Simulation summary

orthorhombic CsNa2S3 (No. 38) by PET-MAD-S 1.6 (machine-learned potential) → atomic volume 29.6 Å3/atom
hexagonal GeLi8O6 (No. 185), +1% uniaxial strain along [1-100] by rigid-ion Morse (force field) → atomic volume 9.6 Å3/atom [measured: unstrained GeLi8O6 (P63cm): volume 9.37 Å³/atom (diffraction)]
orthorhombic Ge2Mn3NiO8 (No. 74) by PBE+U → atomic volume 11.5 Å3/atom
trigonal C8HfSi7 (No. 156) by GFN1-xTB (tight binding) → atomic volume 11.9 Å3/atom
CuAu-ordered Ga0.5Al0.5N by DFT-PBEsol → atomic volume 10.9 Å3/atom
SrCo4B (Pnma) by DFT-PBE → atomic volume 13.5 Å3/atom
tetragonal Ag3Pd2 (No. 123) by DFT (LDA) → atomic volume 15.3 Å3/atom
cotunnite F2Sr by DFT-PBEsol → atomic volume 14.5 Å3/atom [measured: F2Sr (Fm-3m): volume 15.54 Å³/atom (diffraction)]
rutile-type O2Zr by PET-OMat-S (machine-learned potential) → atomic volume 13.1 Å3/atom [measured: O2Zr (P21/c): volume 11.70 Å³/atom (diffraction)]
CsBrF (I4/mmm), +1.5% biaxial strain in the (001) plane by DFT-PBEsol → atomic volume 30.6 Å3/atom
CdI2-type PtSe2, +2.4% biaxial strain in the (0001) plane by optB88-vdW (remark: doubtful: it relaxed to a cell whose proportions differ from the given one's by over 8%) → atomic volume 22.2 Å3/atom [measured: unstrained PtSe2 (P-3m1): volume 20.18 Å³/atom (diffraction)]
Bi2O7Ru2 pyrochlore by DFT (LDA) → atomic volume 11.8 Å3/atom
monoclinic GeIr2Ni6Si3 (No. 6) by SevenNet-l3i5 (machine-learned potential) → atomic volume 12.2 Å3/atom
rhombohedral ordered SnS0.5Se0.5 (No. 166) by DFT-PBEsol → atomic volume 24.9 Å3/atom
orthorhombic Fe2MnPd4Pt5 (No. 25) by DFT-PBEsol → atomic volume 14.2 Å3/atom
ZrMoSi4 (F222) by MACE-MPA-0 (machine-learned potential) → atomic volume 15.0 Å3/atom